{"formula": "YTe2", "sg": "P4/nmm, tetragonal", "xc": "r²SCAN, for the best-conducting or the mean polarisation", "energy of the lowest plasmon for the best-conducting or the mean polarisation [eV]": 16.49}
{"formula": "BiCd2VO6", "sg": "Cmc2_1, orthorhombic", "xc": "HSE06 hybrid DFT", "computed band gap [eV]": 3.56, "expt.": "band gap 2.78 eV (powder, 295 K, diffuse reflectance)"}
{"formula": "CsCuSe", "sg": "Cmcm, orthorhombic", "xc": "HSE06 hybrid DFT", "computed least direct gap [eV]": 2.61}
{"formula": "MgHfH4", "sg": "R-3m, rhombohedral", "xc": "GGA-PBEsol", "phonon-limited resistivity at 300 K along the best direction [μΩ cm]": 10.45, "ratio of the highest to the lowest resistivity by direction": 10.12, "phonon-limited resistivity at 77 K by Ziman's formula [μΩ cm]": 2.15, "rise of the phonon-limited resistivity with temperature at 300 K [% per K]": 0.44, "Drude lifetime of the electrons at 300 K [fs]": 16.3, "plasma energy in PBEsol [eV]": 4.49}
{"formula": "SnGeSi2", "sg": "I-42d, tetragonal", "xc": "r2SCAN meta-GGA", "energy of formation [eV/atom]": 0.10}
{"formula": "LiRh6BP3", "sg": "P-6m2, hexagonal", "xc": "r2SCAN meta-GGA", "net moment [μB/atom]": 0.00}
{"formula": "LiRhAl2", "sg": "Fm-3m, cubic", "xc": "r2SCAN meta-GGA", "volume [Å³/atom]": 13.4, "expt.": "volume 13.35 Å³/atom (diffraction)"}
{"formula": "Ti2In5", "sg": "P4/mbm", "xc": "r²SCAN+rVV10", "largest atomic moment [μB]": 0.78, "magnetisation [T]": 0.00, "size of the spin polarisation at Fermi level [%]": 0.0, "lead of parallel spins over the best other order [meV per magnetic atom]": -12}
{"formula": "NaCaN", "sg": "P4/nmm, tetragonal", "xc": "r2SCAN meta-GGA", "net moment [μB/atom]": 0.00}
{"formula": "NiO", "sg": "Fm-3m, cubic", "xc": "derived from harmonic phonons (r²SCAN+U, with PBEsol+U's Born charges)", "harmonic heat capacity per volume at 298 K by r2SCAN+U [MJ/(m³·K)]": 3.65}
{"formula": "Ba3Ge3H2", "sg": "C2/m, monoclinic", "xc": "r²SCAN+rVV10", "ratio of the highest to the middle plasma frequency": 9.0}
{"formula": "Cs2AgGeBr4Cl2", "sg": "P-3m1, trigonal", "xc": "r²SCAN+rVV10", "net moment [μB/atom]": 0.00}